First-principles data

At the SevenNet-l3i5 (machine-learned potential) level, ZnCdSn2O6 in Cm (-2.25% uniaxial strain along [001]) shows an atomic volume of 13.8 A^3/atom.

According to EAM (force field), Co2Ta in Fd-3m (-0.5% (111) biaxial strain) has an atomic volume of 13.0 A^3/atom. Measurements on unstrained Co2Ta (Fd-3m) find a volume of 12.59 Å³/atom (diffraction).

At the DFT (PBE) level, GeO6Sr2Zr in Fm-3m shows an atomic volume of 12.8 A^3/atom.

At the SevenNet-0 (machine-learned potential) level, beta-quartz germanium(IV) oxide shows an atomic volume of 16.8 A^3/atom. In experiments on GeO2 (P42/mnm), the volume is 9.23 Å³/atom (diffraction).

According to DFT (PBEsol), Cs2LiLuCl6 in Fm-3m has an atomic volume of 27.1 A^3/atom.

At the SevenNet-0+D3(BJ) (machine-learned potential) level, 1T-HfSe2 in P-3m1 shows an atomic volume of 24.1 A^3/atom.

At the PET-OMat-S (machine-learned potential) level, ClCo2P in P3m1 shows an atomic volume of 15.0 A^3/atom.

At the PBE+D3(BJ) level, Hf2SSeTe2 in P3m1 (P3m1 order with 40% unlike pairs) shows an atomic volume of 25.8 A^3/atom.